r²SCAN+D3(BJ)-ATM run on ZnInAl10 intermetallic (C2/m) finished: atomic volume = 16.4 Å³ per atom
DFT-PBEsol run on TbAl2Ge2 (P-3m1) finished: atomic volume = 20.4 Å³ per atom; vs lab value: volume = 20.72 Å³/atom (diffraction)
DFT-PBEsol run on cobalt zirconium germanide Co2ZrGe2 (Fmmm) finished: atomic volume = 14.2 Å³ per atom
PET-OMat-S (machine-learned potential) run on Fe13In2Ga (Amm2) finished: atomic volume = 12.9 Å³ per atom
DFT-PBEsol run on vanadium tungsten oxide VW3O8 (Immm) finished: atomic volume = 10.7 Å³ per atom
DFT (r2SCAN) run on In5Ga3 intermetallic (Fmmm) finished: atomic volume = 23.3 Å³ per atom
DFT (r2SCAN) run on Zr2NbTi3Ge2Si (Amm2) finished: atomic volume = 17.3 Å³ per atom
MACE-MPA-0+D3(BJ) (machine-learned potential) run on Ba2SrIn2AsP3 (Cm) finished: atomic volume = 28.2 Å³ per atom
r²SCAN+D3(BJ) run on aluminum indium gallium selenide AlIn4GaSe6 (Cm) finished: atomic volume = 27.9 Å³ per atom
DFT-PBEsol run on InSbSnS (R3m) finished: atomic volume = 29.8 Å³ per atom
SG4 run on La5CoSn intermetallic (P4/mmm) finished: atomic volume = 27.9 Å³ per atom
rev-vdW-DF2 run on Hf2ZrS3Se3 (R3) finished: atomic volume = 23.5 Å³ per atom
DFT-PBEsol run on niobium chromium boride NbCrB2 (Pm) finished: atomic volume = 9.7 Å³ per atom
DFT-PBEsol run on palladium nickel fluoride PdNiF6 (R-3) finished: atomic volume = 11.7 Å³ per atom
MACE-MPA-0 (machine-learned potential) run on BaIn6Ga2 intermetallic (P4/mmm) (remark: doubtful: it relaxed to a cell whose proportions differ from the given one's by over 8%) finished: atomic volume = 27.4 Å³ per atom
hybrid DFT (HSE06) run on Ti2AgAu3Ga2 intermetallic (P4mm) finished: atomic volume = 17.0 Å³ per atom
DFT-PBEsol run on Y3In2N5 (Immm) finished: atomic volume = 13.7 Å³ per atom
optPBE-vdW run on AgGeSiP3 (P1) finished: atomic volume = 20.9 Å³ per atom
DFT-PBEsol run on Fr2PdAs (Amm2) finished: atomic volume = 36.7 Å³ per atom
DFT (r2SCAN) run on beryllium zinc selenide Be2ZnSe3 (Cc) finished: atomic volume = 18.9 Å³ per atom
DFT-PBEsol run on Fe3Sn intermetallic (P6_3/mmc) finished: atomic volume = 13.2 Å³ per atom; vs lab value: volume = 13.98 Å³/atom (diffraction)
DFT-PBEsol run on Zr8Bi intermetallic (I4/mmm) finished: atomic volume = 22.4 Å³ per atom
DFT (r2SCAN) run on Pt4Se3S (P-1) finished: atomic volume = 19.2 Å³ per atom
hybrid DFT (HSE06) run on Ag4Hg2SiGeS8 (Pm) finished: atomic volume = 22.9 Å³ per atom
hybrid DFT (HSE06) run on Sc8AgAu3Hg2Al2 (Cm) finished: atomic volume = 20.2 Å³ per atom
DFT-PBEsol run on CoRu5Ni2Cu6 (Amm2) finished: atomic volume = 12.0 Å³ per atom
MACE-MPA-0 (machine-learned potential) run on Cd3Zn2SeTe4 (I-4m2) finished: atomic volume = 32.4 Å³ per atom
PET-OMat-S (machine-learned potential) run on Co2Pt2NiAl intermetallic (P4mm) finished: atomic volume = 12.8 Å³ per atom
DFT (r2SCAN) run on In2MnNiO6 (P21/c) finished: atomic volume = 10.3 Å³ per atom
DFT-PBEsol run on titanium nickel silicide TiNi2Si2 (P4/nmm) finished: atomic volume = 12.6 Å³ per atom
hybrid DFT (HSE06) run on Sc2CuAgO4 (P2/m) finished: atomic volume = 13.4 Å³ per atom
PET-MAD-S 1.6 (machine-learned potential) run on tantalum nitride Ta4N5 (I4/m) finished: atomic volume = 11.2 Å³ per atom